Within r2SCAN, NiLi3 (P4/mmm) is found to have a near-Fermi-level density of states (DOS, window half-width ≈ 0.2 eV) of 0.523 states/eV per atom, an average v_F of 5.436 10⁵ m/s, a direction-averaged Drude plasma frequency of 5.935 eV, an intraband plasma frequency ω_p (E ∥ ab) of 6.566 eV, a c-axis Drude plasma frequency of 4.412 eV and a direction-averaged ρλ of 9.380 10⁻¹⁶ Ω m².
Within PBEsol, FeIr₇ (#225) (pressurized to 15 GPa) (remark: not the ground state) is found to have a near-Fermi-level density of states (DOS, window half-width ≈ 0.2 eV) of 1.071 states/eV per atom, a spin polarisation of the electronic states near the Fermi level of 7.05 % and a maximum atom-resolved spin moment of 1.135 μ_B.
In₃Zn (#221) was studied in PBEsol (remark: doubtful), where its near-Fermi-level density of states (DOS, window half-width ≈ 0.2 eV) equals 0.402 states/eV per atom and its average v_F equals 14.80 10⁵ m/s.
Within r²SCAN+rVV10, L12 trinickel aluminide (biaxially strained by +1.6% in the (001) plane, cell otherwise fixed) is found to have a near-Fermi-level density of states (DOS, window half-width ≈ 0.2 eV) of 0.559 states/eV per atom, an average v_F of 3.112 10⁵ m/s, a spin polarisation of the electronic states near the Fermi level of -62.07 %, a maximum atom-resolved spin moment of 0.360 μ_B, an E(ε) − E(0) of 7.539 meV/atom and a mean in-plane stress (negative in compression) of 6.619 GPa. In the lab, unstrained Ni3Al (cubic Cu3Au type (L1_2), Pm-3m) shows an ordered moment of 0.075 μB (for Ni, magnetisation).
TiCo₂Ge (#225) was studied in mTASK, where its near-Fermi-level density of states (DOS, window half-width ≈ 0.2 eV) equals 0.179 states/eV per atom, its average v_F equals 4.810 10⁵ m/s, its spin polarisation of the electronic states near the Fermi level equals 99.50 % and its maximum atom-resolved spin moment equals 1.306 μ_B.
Y₄ZnSi₃ (#123) (in the Y₄ZnGa₃ lattice) was studied in rSCAN, where its near-Fermi-level density of states (DOS, window half-width ≈ 0.2 eV) equals 0.721 states/eV per atom.
Sn2PbSi (P3m1) was studied in HSE06, where its near-Fermi-level density of states (DOS, window half-width ≈ 0.2 eV) equals 0.104 states/eV per atom, its G_VRH equals 26.22 GPa, its E_VRH equals 66.06 GPa, its elastic stiffness coefficient c11 equals 81.03 GPa, its elastic stiffness coefficient c12 equals 30.25 GPa and its elastic stiffness coefficient c13 equals 22.40 GPa.
Within r2SCAN, CaInN (#129) (in the SrInN lattice) is found to have a near-Fermi-level density of states (DOS, window half-width ≈ 0.2 eV) of 0.138 states/eV per atom.
Within r2SCAN, VCu2Al (Fm-3m) is found to have a near-Fermi-level density of states (DOS, window half-width ≈ 0.2 eV) of 0.781 states/eV per atom, an average v_F of 2.420 10⁵ m/s, a spin polarisation of the electronic states near the Fermi level of 62.97 % and a maximum atom-resolved spin moment of 1.682 μ_B.
Within r²SCAN+SOC, ordered PbGe₀.₂₅Sn₀.₇₅ (#35) (uniaxially strained by +3.6% along [001]) is found to have a near-Fermi-level density of states (DOS, window half-width ≈ 0.2 eV) of 0.152 states/eV per atom, an E(ε) − E(0) of 4.381 meV/atom and a uniaxial normal stress (compression negative) of 1.087 GPa.
Within r2SCAN, SrCuP (#187) is found to have a near-Fermi-level density of states (DOS, window half-width ≈ 0.2 eV) of 0.188 states/eV per atom, an average v_F of 3.253 10⁵ m/s, a G_VRH of 49.69 GPa, an E_VRH of 121.2 GPa, an elastic stiffness coefficient c11 of 162.9 GPa and an elastic stiffness coefficient c12 of 41.48 GPa.
Within HSE06, TaAgZn₂ (#99) is found to have a near-Fermi-level density of states (DOS, window half-width ≈ 0.2 eV) of 0.256 states/eV per atom and an average v_F of 8.528 10⁵ m/s.
Within HSEsol+SOC, LaZnSbN (R3m) is found to have a near-Fermi-level density of states (DOS, window half-width ≈ 0.2 eV) of 0.289 states/eV per atom and an average v_F of 6.838 10⁵ m/s.
MnCo (Pmma) (at 8 GPa) was studied in SOGGA, where its near-Fermi-level density of states (DOS, window half-width ≈ 0.2 eV) equals 0.935 states/eV per atom and its average v_F equals 2.878 10⁵ m/s.
Within r2SCAN, SrZrAu₂ (#123) is found to have a near-Fermi-level density of states (DOS, window half-width ≈ 0.2 eV) of 0.807 states/eV per atom, an average v_F of 3.793 10⁵ m/s, a direction-averaged Drude plasma frequency of 4.176 eV, an intraband plasma frequency ω_p (E ∥ ab) of 4.877 eV, a c-axis Drude plasma frequency of 2.178 eV and a direction-averaged ρλ of 14.09 10⁻¹⁶ Ω m².
Within HSEsol+SOC, Sc₂Zr₃N₄ (#164) (remark: doubtful) is found to have a near-Fermi-level density of states (DOS, window half-width ≈ 0.2 eV) of 0.286 states/eV per atom.
Within rev-vdW-DF2, TiTa₂WN₄ (#156) is found to have a near-Fermi-level density of states (DOS, window half-width ≈ 0.2 eV) of 0.269 states/eV per atom.
Mo₂Si (#129) was studied in PBEsol, where its near-Fermi-level density of states (DOS, window half-width ≈ 0.2 eV) equals 0.749 states/eV per atom, its direction-averaged Drude plasma frequency equals 3.976 eV, its intraband plasma frequency ω_p (E ∥ ab) equals 4.560 eV, its c-axis Drude plasma frequency equals 2.415 eV, its direction-averaged ρλ equals 11.75 10⁻¹⁶ Ω m² and its bulk resistivity × MFP, basal plane equals 9.413 10⁻¹⁶ Ω m².
Within WC, Nb₃Ta₄Mo (#123) is found to have a near-Fermi-level density of states (DOS, window half-width ≈ 0.2 eV) of 1.252 states/eV per atom.
Ca₂Al₂In (#71) was studied in HSE06, where its near-Fermi-level density of states (DOS, window half-width ≈ 0.2 eV) equals 0.525 states/eV per atom.
MnIr₂Al₃ (#123) was studied in PBEsol, where its near-Fermi-level density of states (DOS, window half-width ≈ 0.2 eV) equals 0.448 states/eV per atom, its spin polarisation of the electronic states near the Fermi level equals -72.96 %, its G_VRH equals 115.0 GPa, its E_VRH equals 290.9 GPa, its elastic stiffness coefficient c11 equals 352.0 GPa and its elastic stiffness coefficient c12 equals 155.1 GPa.
TaGe2 (P6222) (at 5 GPa) was studied in r2SCAN, where its near-Fermi-level density of states (DOS, window half-width ≈ 0.2 eV) equals 0.344 states/eV per atom.
MnPt₅ (#65) (biaxially strained by +1% in the (010) plane) was studied in HSE06, where its near-Fermi-level density of states (DOS, window half-width ≈ 0.2 eV) equals 0.444 states/eV per atom, its spin polarisation of the electronic states near the Fermi level equals 11.78 %, its maximum atom-resolved spin moment equals 4.357 μ_B, its E(ε) − E(0) equals 2.196 meV/atom and its mean in-plane stress (negative in compression) equals 2.131 GPa.
NiAg₄Sn (#12) was studied in LDA, where its near-Fermi-level density of states (DOS, window half-width ≈ 0.2 eV) equals 0.393 states/eV per atom.
Within HISS, α′-Ag₃In (#221) (uniaxially strained by -0.5% along [111]) is found to have a near-Fermi-level density of states (DOS, window half-width ≈ 0.2 eV) of 0.233 states/eV per atom and an average v_F of 14.95 10⁵ m/s.
HfZrTi₂N₄ (#25) was studied in optB86b-vdW, where its near-Fermi-level density of states (DOS, window half-width ≈ 0.2 eV) equals 0.288 states/eV per atom.
Within PBEsol, MoIn4 (Im-3m) is found to have a near-Fermi-level density of states (DOS, window half-width ≈ 0.2 eV) of 0.092 states/eV per atom, a G_VRH of 52.95 GPa, an E_VRH of 129.8 GPa, an elastic stiffness coefficient c11 of 137.7 GPa, an elastic stiffness coefficient c12 of 49.17 GPa and an elastic stiffness coefficient c44 of 59.68 GPa.
Within AM05, TiRu2CN2 (Cm) (on the lattice of TiMo2CN2) is found to have a near-Fermi-level density of states (DOS, window half-width ≈ 0.2 eV) of 0.508 states/eV per atom.
Within HSE06+D3(BJ), WVS3Se (P3m1) (+1% biaxial strain in the (0001) plane) is found to have a near-Fermi-level density of states (DOS, window half-width ≈ 0.2 eV) of 0.062 states/eV per atom, a spin polarisation of the electronic states near the Fermi level of 59.08 %, a maximum atom-resolved spin moment of 1.097 μ_B, an E(ε) − E(0) of 2.144 meV/atom and a mean in-plane stress (negative in compression) of 2.143 GPa.
Within PBEsol, LaReSi₂ (#63) is found to have a near-Fermi-level density of states (DOS, window half-width ≈ 0.2 eV) of 0.570 states/eV per atom, a G_VRH of 59.47 GPa, an E_VRH of 153.6 GPa, a ν_H of 0.291, a polycrystalline longitudinal elastic wave velocity v_l of 4.919 km s⁻¹ and a polycrystalline transverse sound velocity of 2.670 km s⁻¹.
TiPTe (#71) (in the TiPSe lattice) was studied in WC, where its near-Fermi-level density of states (DOS, window half-width ≈ 0.2 eV) equals 0.108 states/eV per atom.
Within revTPSS, HfNi2Si2 (I4/mmm) (+2% uniaxial strain along [001]) is found to have a near-Fermi-level density of states (DOS, window half-width ≈ 0.2 eV) of 0.578 states/eV per atom, an E(ε) − E(0) of 2.696 meV/atom and a uniaxial normal stress (compression negative) of 3.545 GPa.